Simulation summary

Within HSE12, CaTaO3 (R3c, No. 161) is found to have a theoretical band gap of 0.0 eV.
TiTa5C6 (P-3m1) was studied in DFT-r2SCAN, where its resistivity ρ at 300 K equals 21 uOhm cm.
Within mBEEF, Mg2Ni3As (R-3m, No. 166) (remark: doubtful: it includes the strain energy of another functional's geometry) is found to have a ΔEf of -0.5 eV atom⁻¹.
SrMg4 (Fmmm, No. 69) was studied in PET-MAD-S 1.6 (machine-learned potential), where its atomic volume equals 30 Å3/atom. Measurements on SrMg4 (P63/mmc) find a volume of 30.15 Å³/atom (diffraction).
RhCuTe4 (P2/m) was studied in DFT (LDA), where its average DOS within approximately ±0.4 eV of the Fermi level equals 0.388 states/eV per atom.
Mg3LaAl8 (P3m1, No. 156) was studied in MACE-MPA-0 (machine-learned potential), where its elastic constant C44 equals 23.22 GPa, its Poisson's ratio (Hill) equals 0.338, its longitudinal sound velocity vl (polycrystalline) equals 5.622 km/s, its polycrystalline transverse sound velocity equals 2.784 km/s and its Debye characteristic temperature from elastic data equals 344.2 K.
Within PET-OMAD-S (machine-learned potential), ordered Hf1.5Ti2.5In (C2, No. 5) is found to have a bulk modulus of 101 GPa.
Al4NP3 (Amm2, No. 38) was studied in PET-OMAD-S (machine-learned potential), where its bulk modulus equals 95 GPa.